First-principles data

Experiment gives AuSn (P63/mmc) a volume of 22.35 Å³/atom (diffraction). DFT (PBEsol) gives AuSn in Pnma a cell volume per atom of 21.3 A^3/atom. DFT-LDA gives the (110) surface of Fe2Al in I4/mmm (10.1 Å film) a theoretical band gap of 0.00 eV.